First-principles data

We ran PBEsol on Lu substituting for Gd in GdLa3O (space group Cmmm) (1 in 6) and found that its a is 7.186 Å, its unit-cell parameter b is 7.195 Å, its c-axis lattice parameter is 5.077 Å, its mean dopant–neighbour distance over the 12 closest atoms is 3.587 Å and its change in average atomic volume is -0.065 %.
We ran r2SCAN on LaAgOSe (space group P4/nmm, no. 129) and found that its a is 4.129 Å and its c-axis lattice parameter is 9.417 Å. In experiments on it, a = 4.125, c = 9.3 Å.
We ran HSE06 on CdInPSe (space group R3m) and found that its a is 4.232 Å, its c-axis lattice parameter is 21.05 Å, its mass density is 5.146 g/cm^3, its ⟨dNN⟩ is 2.576 Å and its shortest interatomic distance d_min is 2.546 Å.
When CuAl2AsSe2 (space group I-4m2, no. 119) is calculated with r2SCAN, the a is 3.954 Å and the c-axis lattice parameter is 16.91 Å.
We ran r2SCAN+rVV10 on the Nb_W defect (next to 6 Se) in W3MoSe3Te5 (space group P3m1, no. 156) (1 of 9 replaced) and found that its a is 3.461 Å, its c-axis lattice parameter is 27.55 Å, its mean dopant–neighbour distance over the 6 closest atoms is 2.607 Å and its change in average atomic volume is 0.562 %.
When the Ti-Cu-Pb compound Ti3Cu2Pb3 (space group P-62m, no. 189) is calculated with r2SCAN, the a is 7.469 Å, the c-axis lattice parameter is 3.117 Å, the mass density is 9.838 g/cm^3, the ⟨dNN⟩ is 2.767 Å and the avg. distance from Pb to its 12 NNs is 3.061 Å.
When the Au_Pt defect (next to 4 Pd and 8 Pt) in Mo-Pt-Pd compound MoPt6Pd (space group P4/mmm, no. 123) (1 of 24 replaced) is calculated with r2SCAN, the a is 3.936 Å, the c-axis lattice parameter is 7.872 Å, the mean dopant–neighbour distance over the 12 closest atoms is 2.829 Å and the change in average atomic volume is 0.483 %.
When the In_Au defect in Ba-Au-Ag-Sn compound Ba2AuAg3Sn4 (space group P-4m2, no. 115) (1 of 4 replaced) is calculated with r2SCAN, the a is 4.805 Å, the c-axis lattice parameter is 11.66 Å, the mean dopant–neighbour distance over the 4 closest atoms is 2.932 Å and the change in average atomic volume is 0.548 %.
When MnFeCoNi (space group I-4m2) is calculated with PBEsol, the a is 3.461 Å and the c-axis lattice parameter is 6.918 Å.
When the S_O defect (site 2 of 3) in TeO2 (space group Ima2, no. 46) (1 of 32 replaced) is calculated with PBEsol, the a is 6.884 Å, the unit-cell parameter b is 13.21 Å, the c-axis lattice parameter is 4.537 Å, the mean dopant–neighbour distance over the 2 closest atoms is 2.468 Å and the change in average atomic volume is 5.074 %.
When SnGe5 (tin germanide) (space group P63mc, no. 186) is calculated with r2SCAN, the a is 4.111 Å and the c-axis lattice parameter is 20.38 Å.
When TiSiO4 (space group P63mc) is calculated with HSE06, the a is 5.567 Å, the c-axis lattice parameter is 9.079 Å, the mass density is 1.907 g/cm^3, the ⟨dNN⟩ is 1.646 Å and the shortest interatomic distance d_min is 1.617 Å.
We ran r2SCAN on Cu3SbSe4 (space group P-43m, no. 215) and found that its a is 5.658 Å.
When Pt substituting for Ir (next to 6 Hf, 4 Ir and 2 Mg) in MgHf5Ir6 (space group C2/m) (1 in 12) is calculated with r2SCAN, the a is 8.359 Å, the unit-cell parameter b is 13.13 Å, the c-axis lattice parameter is 4.354 Å, the mean dopant–neighbour distance over the 12 closest atoms is 2.915 Å and the change in average atomic volume is 0.128 %.
We ran HSE06 on MgZn5S2Se4 (space group Cm, no. 8) and found that its a is 20.72 Å, its unit-cell parameter b is 3.991 Å, its c-axis lattice parameter is 6.537 Å, its mass density is 4.491 g/cm^3, its ⟨dNN⟩ is 2.414 Å and its β (conventional cell) is 90.10 degrees.
When the Se_S defect (site 2 of 3) in wurtz-stannite Ag2CdGeS4 (1 of 16 replaced) is calculated with r2SCAN, the a is 7.797 Å, the unit-cell parameter b is 7.110 Å, the c-axis lattice parameter is 6.686 Å, the mean dopant–neighbour distance over the 4 closest atoms is 2.582 Å and the change in average atomic volume is 0.769 %.
We ran PBEsol on Sn3Sb4 (space group C2/m) and found that its a is 7.499 Å, its unit-cell parameter b is 4.312 Å and its c-axis lattice parameter is 25.02 Å.
We ran HSE06 on the Mg_Zn defect in Sr-hardystonite (Sr2ZnSi2O7) (1 of 4 replaced) and found that its a is 8.018 Å, its c-axis lattice parameter is 5.180 Å, its mean dopant–neighbour distance over the 4 closest atoms is 1.943 Å and its change in average atomic volume is -0.014 %.
We ran HSE06 on Fr2CdTe2 (francium cadmium telluride) (space group Ibam, no. 72) and found that its a is 8.142 Å, its unit-cell parameter b is 15.73 Å and its c-axis lattice parameter is 7.551 Å.
When the Sc_Hf defect in Hf-Ti-Ga compound HfTiGa2 (space group P4/mmm, no. 123) (1 of 8 replaced) is calculated with r2SCAN, the a is 4.091 Å, the c-axis lattice parameter is 4.017 Å, the mean dopant–neighbour distance over the 12 closest atoms is 2.880 Å and the change in average atomic volume is 0.066 %.
When RbNaCuAs (rubidium sodium copper arsenide) (space group P21/m, no. 11) is calculated with PBEsol, the a is 6.331 Å, the unit-cell parameter b is 5.358 Å, the c-axis lattice parameter is 6.401 Å, the mass density is 3.862 g/cm^3, the ⟨dNN⟩ is 2.773 Å and the β (conventional cell) is 102.0 degrees.
When I substituting for Se (next to 3 Ag, 1 Bi and 2 Sb) in Ag2BiSbSe4 (space group Imma) (1 in 16) is calculated with r2SCAN, the a is 8.285 Å, the unit-cell parameter b is 8.281 Å, the c-axis lattice parameter is 11.65 Å, the mean dopant–neighbour distance over the 6 closest atoms is 3.085 Å and the change in average atomic volume is 2.286 %.
When rock-salt CsCl is calculated with PBEsol, the a is 6.889 Å, the mass density is 3.420 g/cm^3, the ⟨dNN⟩ is 3.445 Å and the avg. distance from Cl to its 6 NNs is 3.445 Å. Measurements on CsCl (Fm-3m) find a = 7.02 Å (β, rock salt, near transition point, 445 C) and a density of 3.23 g/cm³ (halite type, high-temperature phase).
When S substituting for F in PdNF (space group P-1) (1 in 12) is calculated with PBEsol, the a is 3.018 Å, the unit-cell parameter b is 5.079 Å, the c-axis lattice parameter is 5.658 Å, the d_avg (doped site to nearest atom) is 2.242 Å and the change in average atomic volume is 1.171 %.
We ran r2SCAN on AuAg (space group P-3m1) and found that its a is 2.879 Å and its c-axis lattice parameter is 9.688 Å.
We ran r2SCAN on the As_O defect (next to 2 Mo and 1 Zn) in Zn2Mo3O8 (zinc molybdenum oxide) (space group P63mc, no. 186) (1 of 16 replaced) (remark: doubtful: the cells may differ in a second way, such as a distortion that only some of them made, so their differences needn't come from the stated change) and found that its a is 5.821 Å and its c-axis lattice parameter is 10.23 Å.
We ran r2SCAN on the Li_Na defect in NaNiSO4F (space group C2/c, no. 15) (1 of 4 replaced) (remark: not the ground state) and found that its a is 6.566 Å, its unit-cell parameter b is 8.422 Å, its c-axis lattice parameter is 7.080 Å, its mean dopant–neighbour distance over the 5 closest atoms is 2.263 Å and its change in average atomic volume is -1.428 %.
When InGa2AsSb2 (space group Cm, no. 8) is calculated with r2SCAN, the a is 14.35 Å, the unit-cell parameter b is 4.321 Å, the c-axis lattice parameter is 6.121 Å, the mass density is 5.529 g/cm^3, the ⟨dNN⟩ is 2.569 Å and the β (conventional cell) is 115.0 degrees.
We ran r2SCAN on the Mg-Zr-Sn compound MgZr6Sn (space group P-6m2, no. 187) and found that its a is 6.330 Å and its c-axis lattice parameter is 5.168 Å.
We ran rVV10 on the P_Se defect (site 1 of 4) in HfSn3Se8 (hafnium tin selenide) (space group P-1, no. 2) (1 of 16 replaced) and found that its a is 3.913 Å, its unit-cell parameter b is 6.866 Å, its c-axis lattice parameter is 12.41 Å, its mean dopant–neighbour distance over the 3 closest atoms is 2.660 Å and its change in average atomic volume is -1.225 %.
We ran r2SCAN on Cd substituting for Sb in Au5AgSb (space group P4/mmm) (1 in 4) and found that its a is 4.021 Å, its c-axis lattice parameter is 8.461 Å, its mean dopant–neighbour distance over the 8 closest atoms is 2.852 Å and its change in average atomic volume is -0.610 %.
When KRhSe2 (potassium rhodium selenide) (space group R3m, no. 160) is calculated with r2SCAN, the a is 3.838 Å, the c-axis lattice parameter is 21.64 Å, the mass density is 5.413 g/cm^3, the ⟨dNN⟩ is 2.705 Å and the shortest interatomic distance d_min is 2.529 Å.